Calculated properties

Calculations on LaLiTe₂ (P3̄m1) with AM05 yield a formation enthalpy of -1.33 eV atom⁻¹.
With r2SCAN, we obtain for ZrSn2Se6 (R-3) (remark: doubtful: it includes the strain energy of another functional's geometry) a formation enthalpy of -0.75 eV atom⁻¹.
With HSE06, we obtain for MgHgS2 (I41/amd) (remark: doubtful: it includes the strain energy of another functional's geometry) a formation enthalpy of -0.74 eV atom⁻¹.
Calculations on Ga₂Ru₄Sc₃Hf₃ (I4/mmm) with r2SCAN yield a formation enthalpy of -0.74 eV atom⁻¹.
Measurements on Cs2Te (Pnma) find a formation enthalpy of -363 kJ/mol (at 298.15 K, by solution calorimetry). Calculations on caesium telluride (Cs₂Te) (Pnma) with PBEsol yield a formation enthalpy of -1.03 eV atom⁻¹.
With SCAN, we obtain for Mo₆N (P3̄1m) a formation enthalpy of 0.08 eV atom⁻¹.
With RPA@r2SCAN, we obtain for SnMgTeO₆ (P312) a formation enthalpy of -1.82 eV atom⁻¹.
With SevenNet-l3i5 (machine-learned potential), we obtain for Mo₂B₃ (Imm2) a formation enthalpy of -0.43 eV atom⁻¹.
With HSE06, we obtain for Cu2GaBTeSe3 (P1) a formation enthalpy of -0.35 eV atom⁻¹.
With AM05, we obtain for BaSr₄S₅ (I4/mmm) a formation enthalpy of -2.09 eV atom⁻¹.
Calculations on NbRu2Pt (P4/mmm) with MS-PBEl yield a formation enthalpy of -0.47 eV atom⁻¹.
With PBEsol, we obtain for Sn₂AsS (R3̄m) a formation enthalpy of -0.24 eV atom⁻¹.
With HSE06, we obtain for CdSiPBi (I2₁2₁2₁) a formation enthalpy of 0.04 eV atom⁻¹.
With PET-OMAD-S (machine-learned potential), we obtain for PtTa₄ (Fmmm) a formation enthalpy of -0.22 eV atom⁻¹.
Calculations on AlCs₂H₅ (P4/mmm) with SevenNet-0 (machine-learned potential) yield a formation enthalpy of -0.27 eV atom⁻¹.
With vdW-DF3-opt2, we obtain for Hg₄S₂SeTe (I4̄2m) a formation enthalpy of -0.13 eV atom⁻¹.
With HSE06, we obtain for Ag₂CaSiSTe₃ (Cm) a formation enthalpy of -0.63 eV atom⁻¹.
Calculations on GaAl2PN2 (P3m1) with MS2 (remark: doubtful: it includes the strain energy of another functional's geometry) yield a formation enthalpy of -0.80 eV atom⁻¹.
With HSE06, we obtain for Cu7Ag (Fm-3m) a formation enthalpy of 0.05 eV atom⁻¹.
Calculations on Sn₂AsI (R3̄m) with PBEsol yield a formation enthalpy of -0.28 eV atom⁻¹.
With r2SCAN+rVV10, we obtain for Sn₂Zr₆O (P3̄m1) (remark: doubtful: it includes the strain energy of another functional's geometry) a formation enthalpy of -1.03 eV atom⁻¹.
Calculations on WAu5 (Cmmm) with r2SCAN+rVV10 yield a formation enthalpy of 0.40 eV atom⁻¹.
With OFR2, we obtain for zirconium sulfocarbide (Zr₂CS) (R3m) a formation enthalpy of -1.53 eV atom⁻¹.
Calculations on Pt₃CoMg₄Sb₄ (P4̄3m) with LDA (remark: doubtful: it includes the strain energy of another functional's geometry) yield a formation enthalpy of -0.59 eV atom⁻¹.
With HSE06, we obtain for ZnCuMg₂O₄ (Pmm2) (remark: doubtful: it includes the strain energy of another functional's geometry) a formation enthalpy of -1.74 eV atom⁻¹.
With RPA@r2SCAN, we obtain for Ti₂Se (P6₃/mmc) a formation enthalpy of -0.82 eV atom⁻¹.
Calculations on V₃Te (Pm3̄n) with r2SCAN yield a formation enthalpy of -0.19 eV atom⁻¹.
Calculations on Li₄NI (R3̄m) with LDA yield a formation enthalpy of -0.83 eV atom⁻¹.
Calculations on wurtzite-derived Zn₂PN₃ with PET-OMAD-S (machine-learned potential) yield a formation enthalpy of -0.52 eV atom⁻¹.
With r2SCAN+SOC, we obtain for TlRb₂NaCl₆ (R3̄) a formation enthalpy of -1.71 eV atom⁻¹.
Calculations on InAu₂BS₄ (I4̄) with HSE06 yield a formation enthalpy of -0.26 eV atom⁻¹.
Calculations on InAl₂Y₃N₆ (C2/m) with r2SCAN+D3(BJ)-ATM yield a formation enthalpy of -1.24 eV atom⁻¹.